Calculated properties

Task: estimate the DFT-PBE result for the scandium zirconium silicide Sc2Zr3Si3 (P63/mcm).
Answer: volume 19.1 Å³ per atom

Task: estimate the DFT-PBE result for Li2CdSnS4 (Pmn21).
Answer: volume 23.4 Å³ per atom
Experiment gives it a volume of 22.48 Å³/atom (296 K, diffraction).

Q: What does DFT-r2SCAN give for the copper fluoride CuF3 (P6322)?
A: The volume is 10.4 Å³ per atom.

Q: What does DFT-r2SCAN give for the potassium iron selenide KFeSe2 (P21/c)?
A: The volume is 28.4 Å³ per atom.